DFT-r2SCAN run on BaAuSn3 (I4mm, #107), -3% (001) biaxial strain finished: cell volume per atom = 27.7 Å3/atom [experimental value: unstrained BaAuSn3 (I4mm): volume = 27.75 Å³/atom (293 K, diffraction)]